compound  symmetry  measured  method  remark  atomic volume [Å³/atom]
Y-124 (Y-124)  -  volume = 13.42 Å³/atom (11 K, diffraction)  r2SCAN0  -  13.4
rock-salt ScN  Fm-3m  volume = 10.94 Å³/atom (diffraction)  r2SCAN+D3  -  11.2
rock salt strontium telluride  Fm3̄m  -  GGA-PBEsol  -  36.0
BiCdO2Cl  P21/m  volume = 18.65 Å³/atom (293 K, diffraction)  rev-vdW-DF2  -  19.1
α-lanthanum sesquisulfide  -  volume = 25.78 Å³/atom (diffraction)  B3LYP  -  26.2
barium hexaferrite  P6₃/mmc  volume = 10.75 Å³/atom (diffraction)  BLYP  -  11.3
AuCu3-type Pd₃Y  -  volume = 16.83 Å³/atom (diffraction)  PET-MAD (a learned potential that was trained on r2SCAN), at its own relaxed structure and not DFT's  -  17.2
Er2CdS4  Fd-3m  volume = 24.42 Å³/atom (diffraction)  RPBE  -  26.1
lutetium nitride  Fm3̄m  volume = 13.53 Å³/atom (diffraction)  GGA-PBEsol  -  13.0
MgAgAs-type hafnium nickel tin  -  volume = 18.76 Å³/atom (diffraction)  GGA-PBEsol  -  18.3
cesium thiocyanate  Pnma  volume = 26.31 Å³/atom (diffraction)  revPBE  it relaxed far from the starting structure  36.9
O3-VLiO₂  -  -  r2SCANh  -  8.8
zinc blende beryllium selenide  F4̄3m  -  HSE06  -  17.1
Ni  Fm-3m  volume = 10.94 Å³/atom (293 K, diffraction)  revTPSS  -  10.3
Na5Al3F14  P4/mnc  volume = 11.63 Å³/atom (diffraction)  GGA-PBEsol  -  11.7
C54 titanium disilicide  Fddd  volume = 14.14 Å³/atom (diffraction)  revTPSS  -  13.8
BaGd2ZnO5  Pnma  volume = 14.34 Å³/atom (diffraction)  r2SCAN0  -  14.2
α-strontium phosphate  R3̄m  volume = 12.76 Å³/atom (300 K, diffraction)  PBEsol, at 300 K with vibrations, on the crystal relaxed again in that  -  12.9
tantalum nickel sulfide  Cmcm  -  vdW-DF2  -  21.8
orthorhombic barium hydride  -  volume = 18.54 Å³/atom (diffraction)  revPBE+D3  -  17.9
KSb  P2₁/c  volume = 37.39 Å³/atom (diffraction)  RPBE  -  42.6
gamma-copper(I) bromide  -  volume = 23.03 Å³/atom (diffraction)  r2SCAN+rVV10  -  22.2
indium(III) chloride  C2/m  -  r²SCAN  -  28.1
scandium chloride  R3̄  volume = 26.11 Å³/atom (293 K, diffraction)  GGA-PBEsol  -  27.5